Simulation summary

## ordered Sc0.5Al0.5N (P-4m2, no. 115), under biaxial strain of +2% in the (001) plane
SCAN results
strain energy: 6.061 meV per atom
average in-plane stress (σ_xx + σ_yy)/2 (tensile > 0): 3.426 GPa

## Ca3Bi2 (P-3m1, no. 164)
PET-OMAD-S (machine-learned potential) results
heat of formation: -0.88 eV/atom
experimental value: formation enthalpy -448 kJ/mol (La2O3 type (D5_2), 298 K)

## Mg2V3O8 (P63mc), on the lattice of Mg2Mo3O8
HSE06 hybrid DFT results
remark: doubtful: the cells may differ in a second way, such as a distortion that only some of them made, so their differences needn't come from the stated change
calculated band gap: 2.40 eV

## hcp Ga (P63/mmc)
r2SCAN-L results
DOS near E_F (about ±0.2 eV): 0.386 states/eV per atom
average v_F: 15.54 10⁵ m/s

## Cs2KAlH6 (Fm-3m, no. 225)
MS2 results
effective mass of electrons: 0.40 mₑ

## CoPdNi4 (Cmmm, no. 65), under biaxial strain of +1.5% in the (001) plane
PET-OMat-S (machine-learned potential) results
lowest zone-center optical phonon frequency (negative if imaginary): 133.5 cm⁻¹

## Al2CS (P-4m2, no. 115)
r2SCAN meta-GGA results
a: 3.440 angstrom
c-axis lattice parameter: 5.124 angstrom
ρ_calc: 2.684 g/cc
⟨d_NN⟩: 2.066 angstrom
minimum first-shell coordination distance d_min of C: 1.973 angstrom
d_max from C to its first coordination shell: 1.973 angstrom

## KRb3Pd2H4 (Amm2)
MACE-MPA-0 (machine-learned potential) results
cell volume per atom: 23.4 Å3/atom

## ordered Fe3Sn0.5Si0.5 (P4/mmm, no. 123)
DFT (PBEsol) results
bulk modulus K: 203 GPa

## pyrite-type MgF2
PET-OMat-S (machine-learned potential) results
cell volume per atom: 10.5 Å3/atom
experimental value: MgF2 (P42/mnm): volume 10.73 Å³/atom (diffraction)

## K2MgSnSe4 (I-4, no. 82)
r2SCAN meta-GGA results
heat of formation: -1.15 eV/atom

## ordered CdSe0.25Te0.75 (Pmm2, no. 25)
r2SCAN meta-GGA results
heat of formation: -0.61 eV/atom